Computed values

rev-vdW-DF2 predicts that Sr2AgAuCu2Si4 (C222) (remark: doubtful: it includes the strain energy of another functional's geometry) has a formation energy of -0.39 eV per atom.
r²SCAN predicts that CsAgBr2 (R-3m) has a lowest optical phonon at the zone centre (negative if imaginary) of 45.91 cm⁻¹, a mean electronic relative permittivity of 3.456, a long-wavelength refractive index (mean over directions) of 1.859 and a birefringence (extraordinary less ordinary index) of -0.055.
LDA gives ordered Rb0.5Na0.25Li0.25Br (P4mm) (remark: doubtful) a hole mass (harmonic mean over directions) of 0.847 m_e.
r2SCAN+D3(BJ) gives GeN2Sr (I-42d) a mean electronic relative permittivity of 5.271, a long-wavelength refractive index (mean over directions) of 2.296 and a birefringence (extraordinary less ordinary index) of -0.115.
r²SCAN predicts that FeB (Pnma) (on the lattice of VB) has a net magnetic moment of 1.16 μB per atom. In the lab, unstrained FeB (beta-FeB type, Pnma) shows a saturation moment per atom of 0.55 μB (4 K, magnetometry).
r²SCAN gives cobalt distannide (Fm-3m) (-0.5% biaxial strain in the (001) plane) a calculated band gap of 0.00 eV.
r²SCAN predicts that pyroxene-type BiGaO3 (-2.4% uniaxial strain along [001]) has an energy relative to the unstrained cell of 1.793 meV/atom and a uniaxial stress, positive in tension of -1.716 GPa.
MS-B86bl gives tetragonal strontium titanate (I4/mcm) a volume of 12.3 Å³ per atom. Measurements on SrTiO3 (I4/mcm) find a volume of 11.84 Å³/atom (diffraction).